Simulation summary

Ba2IrAu (space group P21/m); DFT (r2SCAN); atomic volume 32.6 A^3/atom
La2ZnO4 (space group Cmce); hybrid DFT (HSE06); atomic volume 14.0 A^3/atom
Ca3Pt4Cd8 (space group Fm-3m); DFT-PBEsol; atomic volume 20.2 A^3/atom [expt.: volume = 20.55 Å³/atom (293 K, diffraction)]
iron uranate (space group Pca21); r2SCAN+U; atomic volume 12.7 A^3/atom [expt.: FeUO4 (Pbcn): volume = 12.42 Å³/atom (diffraction)]
La4N3F (space group Cmmm); DFT (r2SCAN); atomic volume 18.3 A^3/atom
spinel MgRh2O4; DFT (r2SCAN); atomic volume 11.1 A^3/atom [expt.: volume = 11.08 Å³/atom (diffraction)]
Ho2MnOs3 (space group R-3m); DFT (r2SCAN); atomic volume 17.7 A^3/atom
β-germanium diselenide; r2SCAN+rVV10; atomic volume 29.4 A^3/atom
potassium hexaboride (space group Pm-3m); DFT (r2SCAN); atomic volume 10.7 A^3/atom
SrTa7O9 (space group P4/mmm); DFT (r2SCAN); atomic volume 12.6 A^3/atom
Mg3Zr2O7 (space group Cmcm); DFT (r2SCAN); atomic volume 11.9 A^3/atom
K2Ni5Si4 (space group C2/m); DFT (r2SCAN); atomic volume 18.2 A^3/atom